Calculations on a (110) film of SiS2 (about 10 Å thick, with Te for the outermost S) with HSE06@PBE yield a theoretical E_g^dir of 2.549 eV.

Calculations on the (11-20) surface of R8 Ge (R-3) (12.5 Å film, hydrogen-capped) with r2SCAN meta-GGA yield a CBM depth below vacuum of 4.0 eV.

With r2SCAN meta-GGA, we obtain for a (1 1 1)-oriented surface of gold (Au) (14.2 Å film) an electronic density of states near the Fermi level (within about 0.2 eV) of 0.279 states/eV per atom.

Calculations on a hexagonal trisodium bismuthide(0001) slab (P6₃/mmc, hexagonal) (4.8 Å film) with GGA-PBEsol yield a surface energy σ of 0.3 J m-2.

With GGA-PBE, we obtain for a Sn₃GeSi₂(0 1 0) slab (Imm2, orthorhombic) (8.6 Å film, hydrogen-capped) a CBM depth below vacuum of 4.1 eV.

Calculations on WSiC₂ (P6₃mc, hexagonal) with PW91 (remark: doubtful: it includes the strain energy of another functional's geometry) yield an enthalpy of formation of 0.3 eV/atom.

With r2SCAN meta-GGA, we obtain for a ZrHf₅N₆(1 0 0) slab (C2/m, monoclinic) (20.3 Å film) a surface energy σ of 1.6 J m-2.

Calculations on an AlGaN₂(1 0 0) slab (Pmn2₁, orthorhombic) (9.5 Å film) with GGA-PBE yield an average nearest-neighbour interatomic distance of 1.871 Å, a slab thickness between the outermost nuclei of 8.039 Å and a minimum nearest-neighbour distance of 1.795 Å.

Calculations on ferroelectric LiNbO3 (R3c) with MACE-MPA-0+D3(BJ) (machine-learned potential) yield a volume per atom of 11 Å³/atom. In the lab, LiNbO3 (R3c) shows a volume of 10.55 Å³/atom (diffraction).

With r2SCAN+rVV10, we obtain for a hcp iridium(101̄0) slab (P6₃/mmc, hexagonal) (9.5 Å film) an electronic density of states near the Fermi level (within about 0.2 eV) of 1.142 states/eV per atom.

With rev-vdW-DF2, we obtain for an atomically thin sheet of monoclinic germanium monoarsenide (C2/m, monoclinic) (2 layers) an orientationally averaged effective hole mass (harmonic average) of 0.485 m_0.

With PW91, we obtain for an atomically thin sheet of platinum(IV) selenide (PtSe₂) (remark: doubtful: the k-points may have missed a band edge, or a crossing of bands) a CBM depth below vacuum of 4.4 eV.